{"compound": "Pd2SbTe3", "space_group": "P-3m1, #164", "method": "r2SCAN", "bulk modulus B0 [GPa]": 59}
{"compound": "Pd6Pt", "space_group": "C2/m, #12", "system": "lattice fixed to that of Rh6Pt", "method": "MACE-MPA-0 (machine-learned potential)", "bulk modulus B0 [GPa]": 250}
{"compound": "Zr2FeIn3", "space_group": "P6_3/mmc, #194", "system": "lattice fixed to that of Zr2FeAl3", "method": "PBEsol", "bulk modulus B0 [GPa]": 244}
{"compound": "Ti7GaN2", "space_group": "Fm-3m, #225", "method": "HSE06", "bulk modulus B0 [GPa]": 182}
{"compound": "PdNi2AgIn2", "space_group": "Cmmm, #65", "method": "PET-OMat-S (machine-learned potential)", "bulk modulus B0 [GPa]": 96}
{"compound": "Pd6AlSb", "space_group": "Amm2, #38", "method": "PET-OMAD-S (machine-learned potential)", "bulk modulus B0 [GPa]": 170}
{"compound": "FeRu2Co2Pt4", "space_group": "Cm, #8", "method": "PET-OMat-S (machine-learned potential)", "bulk modulus B0 [GPa]": 88}
{"compound": "UGeO4", "space_group": "I41/amd", "method": "SevenNet-l3i5 (machine-learned potential)", "bulk modulus B0 [GPa]": 149}
{"compound": "ordered Mo0.75W0.25Te2", "space_group": "Imm2, #44", "method": "rev-vdW-DF2", "bulk modulus B0 [GPa]": 39}
{"compound": "MoPt3", "space_group": "Pmmn", "method": "HSE06", "bulk modulus B0 [GPa]": 301}
{"compound": "Cd4La3CePd8", "space_group": "R-3m, #166", "method": "PET-OMat-S (machine-learned potential)", "bulk modulus B0 [GPa]": 66}
{"compound": "CsAgO", "space_group": "I4/mmm, #139", "method": "CAM-B3LYP", "bulk modulus B0 [GPa]": 24}
{"compound": "Ca4N2HBr", "space_group": "R-3m, #166", "method": "PBEsol", "bulk modulus B0 [GPa]": 58}
{"compound": "NaAlAs", "space_group": "C2/m, #12", "method": "PET-MAD-S 1.6 (machine-learned potential)", "bulk modulus B0 [GPa]": 40}
{"compound": "Li7Au2", "space_group": "P-31m, #162", "method": "LDA", "bulk modulus B0 [GPa]": 39}
{"compound": "Na2HgSnCl6", "space_group": "R3, #146", "method": "PET-OMat-S (machine-learned potential)", "bulk modulus B0 [GPa]": 24}
{"compound": "TiSe2", "space_group": "P63mc", "method": "rev-vdW-DF2", "bulk modulus B0 [GPa]": 36}
{"compound": "Zr4Ni7Ge6", "space_group": "Im-3m, #229", "method": "PET-OMat-S (machine-learned potential)", "bulk modulus B0 [GPa]": 154}
{"compound": "Fe3Al3Si", "space_group": "R-3m, #166", "method": "HSE06", "bulk modulus B0 [GPa]": 189}
{"compound": "CoNiCu", "space_group": "P3m1", "method": "MACE-MPA-0 (machine-learned potential)", "bulk modulus B0 [GPa]": 172}
{"compound": "Sc3SnN2", "space_group": "P6_3/mmc, #194", "method": "HISS", "bulk modulus B0 [GPa]": 150}
{"compound": "Hf5C4O", "space_group": "Immm, #71", "method": "MACE-MPA-0 (machine-learned potential)", "bulk modulus B0 [GPa]": 260}
{"compound": "ZrGeO4", "space_group": "C2/m, #12", "method": "SevenNet-0+D3(BJ) (machine-learned potential)", "bulk modulus B0 [GPa]": 131, "experiment": "ZrGeO4 (I41/a): bulk modulus 238 GPa (high-pressure angle-dispersive powder X-ray diffraction)"}
{"compound": "Ti6In2C", "space_group": "Fm-3m, #225", "method": "MACE-MPA-0 (machine-learned potential)", "bulk modulus B0 [GPa]": 109}
{"compound": "zinc-blende GaSb", "space_group": "F-43m", "method": "PBEsol", "bulk modulus B0 [GPa]": 52, "experiment": "bulk modulus 56.4 GPa"}
{"compound": "CoPtNi2Si4", "space_group": "Pm", "method": "GFN1-xTB (tight binding)", "remark": "doubtful: it relaxed to a cell whose proportions differ from the given one's by over 8%", "bulk modulus B0 [GPa]": 119}
{"compound": "LiHg2TlO4", "space_group": "I-42m, #121", "method": "SevenNet-0+D3(BJ) (machine-learned potential)", "remark": "doubtful: the cell is unstable against strain in DFT", "bulk modulus B0 [GPa]": 72}
{"compound": "omega-Ti", "method": "PBEsol", "bulk modulus B0 [GPa]": 122, "experiment": "bulk modulus 111 GPa (polycrystal, resonant ultrasound)"}
{"compound": "AlSbSe2Te", "space_group": "P3m1, #156", "method": "r²SCAN+D3(BJ)", "bulk modulus B0 [GPa]": 38}
{"compound": "Ba2ULi2S5", "space_group": "C2/m, #12", "method": "PBEsol", "bulk modulus B0 [GPa]": 42}
{"compound": "ordered Cd0.25Zn0.75Se", "space_group": "I-42m, #121", "method": "PET-MAD-S 1.6 (machine-learned potential)", "bulk modulus B0 [GPa]": 57}
{"compound": "Sc2NbB6", "space_group": "P6/mmm, #191", "method": "PET-OMAD-S (machine-learned potential)", "bulk modulus B0 [GPa]": 202}